Computed values

* wurtzite GaP, [112̄0] axis strained uniaxially by +0.8%: r²SCAN+D4 (remark: doubtful) average electron effective mass 0.32 m0 [measured: unstrained GaP (zincblende, F-43m): electron mass = 0.34 m_e]
* InSb: LAK (remark: without LO-TO splitting) highest phonon wavenumber at q = 0 (without LO–TO splitting) 170 cm^-1 [measured: highest zone-centre phonon = 179.6 cm⁻¹ (zincblende, 300 K, polarized micro-Raman)]
* zinc-blende SiGe [F4̄3m]: MACE-MPA-0 (machine-learned potential) Voigt–Reuss–Hill shear modulus 42.90 GPa, isotropic Young's modulus in the Voigt–Reuss–Hill (VRH) scheme 108.1 GPa, energy difference ΔE with respect to the Pmc21 phase 16.44 meV/atom
* In₂CS [R3m], -1% isotropic strain within the (0001) plane: PET-OMat-S (machine-learned potential) strain energy 2.142 meV/atom, mean biaxial stress (tension positive) -1.637 GPa
* ThCo₂ [P6/mmm]: rVV10 (remark: doubtful: the average over energy may be far from the value at the Fermi level itself, and can even change the other way) density of states N(E) averaged over approximately E_F ± 0.2 eV 1.332 states/eV per atom
* LiBeAs [P63/mmc]: revPBE formation enthalpy -0.45 eV atom⁻¹
* Li₂MgZrO₄ [I4̄m2], [001] axis strained uniaxially by +0.8%: r²SCAN V/N 10.0 Å3/atom
* YSc₂InN₄ [Pmmm]: GGA-PBEsol average electron effective mass 0.27 m0